We ran BEEF-vdW on BaSrCu2S2F2 (P4mm) and found that its volume is 18.7 Å³/atom.

We ran PET-OMat-S (machine-learned potential) on NbRuNiAl (I-4m2) (at 6 GPa) and found that its volume is 13.9 Å³/atom.

We ran DFT-r2SCAN on K3NaSe4O10 (Pm) and found that its lowest optical phonon at the zone centre (negative if imaginary) is -85.46 cm⁻¹, its mean electronic relative permittivity is 2.877 and its long-wavelength refractive index (mean over directions) is 1.696.

When YSc2InN4 (Pmmm) is calculated with TM, the formation energy is -1.38 eV/atom.

We ran DFT-r2SCAN on Co4ZrTaSi4 (Cmmm) (+0.8% biaxial strain in the (001) plane) and found that its volume is 13.0 Å³/atom.

We ran DFT-PBEsol on Ag3SO4F (P-43m) and found that its formation energy is -0.88 eV/atom.

When Mg2GeSe4 (I-42m) is calculated with r²SCAN+SOC, the formation energy is -0.95 eV/atom.

When In2GaAlO6 (P-6m2) is calculated with PBEsol+D3(BJ), the electron effective mass is 0.23 m_e.

We ran DFT-r2SCAN on Al2BiPTe4 (P2/m) and found that its formation energy is 0.03 eV/atom.

When Pd9AlIn2 (Immm) (+0.8% biaxial strain in the (001) plane) is calculated with DFT-PBEsol, the volume is 15.3 Å³/atom.

We ran SevenNet-0 (machine-learned potential) on TaAlPt3 (Cmcm) and found that its lowest optical phonon at the zone centre (negative if imaginary) is -34.63 cm⁻¹.

When Zr2ZnAl3 (R-3m) is calculated with HISS, the density of states within about 0.2 eV of the Fermi level is 0.338 states/eV per atom.

When AuAlSe2 (P42/m) is calculated with vdW-DF2, the elastic Debye temperature is 114.7 K.

When In3O2 (R-3m) is calculated with DFT-PBEsol, the volume is 17.8 Å³/atom.

We ran TPSSh on CuCdGaTe3 (Cm) and found that its calculated band gap is 0.77 eV.

When Pt5GaP (P4/mmm) is calculated with DFT-HSE06, the volume is 15.0 Å³/atom.

When YSc4InN6 (P-3m1) is calculated with DFT-r2SCAN, the bulk modulus is 199 GPa.

We ran MACE-MPA-0 (machine-learned potential) on LaSc2In (P4/mmm) and found that its volume is 26.9 Å³/atom.

When Zr2Al3 (Fdd2) is calculated with r²SCAN+D3(BJ)+SOC, the formation energy is -0.59 eV/atom. Experiment gives it a formation enthalpy of -298 kJ/mol (orthorhombic Al3Zr2 type (oF40), 298 K, solution calorimetry in liquid Al).

We ran SCAN+rVV10 on B5P2AsBi2 (C2) (at 20 GPa) and found that its calculated smallest direct gap is 1.720 eV.

We ran CHGNet 0.3.0 (machine-learned potential) on AlB3N4 (P-4m2) and found that its volume is 7.0 Å³/atom.

We ran SOGGA on BaLaZn2Si2 (C2/m) and found that its volume is 23.5 Å³/atom.

We ran DFT-r2SCAN on Sc2ZrPdCu2Al3 (Amm2) and found that its volume is 17.0 Å³/atom.

We ran DFT-PBEsol on NiCoSi2 (P21) and found that its density of states within about 0.2 eV of the Fermi level is 0.407 states/eV per atom.

When Sr2SnI6 (C2/m) (+3% biaxial strain in the (001) plane) is calculated with PET-OMat-S+D3(BJ) (machine-learned potential), the energy relative to the unstrained cell is 5.148 meV/atom and the mean in-plane stress, positive in tension is 0.587 GPa.

We ran DFT-r2SCAN on Ca4LaB3O10 (Cm) (at 10 GPa) and found that its longest distance from Ca to its first shell of neighbours is 2.699 Å and its change in volume is -7.834 %.

When ZrGe (Cmcm) is calculated with OFR2, the formation energy is -0.84 eV/atom.

When Ga4CN2O (I-42m) is calculated with SOGGA, the formation energy is -0.60 eV/atom.

We ran DFT-HSE06 on Y2HfGa5 (I4mm) (remark: doubtful: it includes the strain energy of another functional's geometry) and found that its formation energy is -0.58 eV/atom.

We ran DFT-HSE06 on In4Al4NAs7 (R3m) (at 3 GPa) and found that its volume is 22.9 Å³/atom.

We ran PET-OMat-S (machine-learned potential) on BeHg4Te5 (I-4) and found that its bulk modulus is 36 GPa.

We ran DFT-HSE06 on CuAgGa4As2Te4 (C222) and found that its calculated band gap is 0.70 eV.